Within GGA-PBE, WVO4 in Cmmm (biaxial ε∥ = +1%, (010) plane) is found to have an average volume per atom of 11 Å³ per atom.
Within LDA, NbCo2 in Fd-3m is found to have an average volume per atom of 12 Å³ per atom. In the lab, NbCo2 (Fd-3m) shows a volume of 12.95 Å³/atom (diffraction).
Within CHGNet 0.3.0 (machine-learned potential), CuFeOS in P3m1 (remark: not the ground state) is found to have an average volume per atom of 15 Å³ per atom. In experiments on CuFeOS (P4/nmm), the volume is 15.78 Å³/atom (296 K, diffraction).
ordered Ta0.75Nb0.25C in C2/m was studied in r²SCAN, where its cell parameter a equals 10.48 Å, its lattice parameter b equals 3.161 Å, its lattice constant c equals 5.480 Å, its calculated density equals 12.70 g/cm³, its average distance from each atom to its closest neighbor equals 2.231 Å and its lattice parameter β (conventional cell) equals 100.1 °.
ordered Hg0.5Zn0.5S in P6_3mc was studied in LDA, where its Hill shear modulus equals 23.67 GPa, its Hill Young's modulus EH equals 64.07 GPa, its elastic stiffness c11 equals 98.90 GPa, its elastic stiffness c12 equals 56.67 GPa and its elastic stiffness c13 equals 53.94 GPa.
Within GGA-PBEsol, cubic perovskite calcium zirconium trioxide (pressure: 3 GPa) is found to have a lowest ω_opt(Γ) (< 0 if imaginary) of -184.2 cm⁻¹.
ordered Mg0.5Zn0.5O in P4/mmm (uniaxial ε_[100] = -4.5%, ε⊥ = 0) was studied in PBE+D3, where its strain energy per atom equals 20.24 meV atom⁻¹ and its uniaxial normal stress (compression negative) equals -15.58 GPa.
Within rVV10, HfSnS2Se2 in P3m1 (ε_[11-20] = -2.25%, uniaxial) (remark: without LO-TO splitting) is found to have an ω_max(Γ) of 312 cm⁻¹.
Cd5SSe2Te2 in Imm2 was studied in MS2, where its formation energy per atom equals -0.5 eV per atom.
Within MACE-MPA-0 (machine-learned potential), ordered Hf0.6Ti0.4N in R-3m (ε_[11-20] = -1%, uniaxial) is found to have a strain energy per atom of 1.169 meV atom⁻¹ and a uniaxial normal stress (compression negative) of -3.451 GPa.
Within GGA-PBE, Sr2ScTaO6 in P4/mmm (remark: doubtful: it includes the strain energy of another functional's geometry) is found to have a formation energy per atom of -3.1 eV per atom.
TiAl5 in P-3m1 was studied in GGA-PBE, where its calculated bandgap energy equals 0.0 eV.